Benchmark for YMn2Ge2 (I4/mmm)

Density. Experiment gives 6.63 g/cm³ (ThCr2Si2 type, powder, 293 K, from lattice constants, neutron diffraction). Calculations give 6.4 g/cm³ with r²SCAN+rVV10, 6.31 g/cm³ with r2SCAN and 7.096 g/cm³ with PBEsol.

Lattice constant c. Experiment gives 10.85 Å (ThCr2Si2 type, powder, 293 K, neutron diffraction), 10.886 Å (CeAl2Ga2 type) and 10.865 Å (polycrystal, 300 K, powder X-ray diffraction). Calculations give 10.98 Å with r2SCAN and 10.66 Å with PBEsol.

Lattice constant a. Experiment gives 3.984 Å (ThCr2Si2 type, powder, 293 K, neutron diffraction), 3.995 Å (CeAl2Ga2 type) and 3.994 Å (polycrystal, 300 K, powder X-ray diffraction). Calculations give 3.885 Å with PBEsol and 4.082 Å with r2SCAN.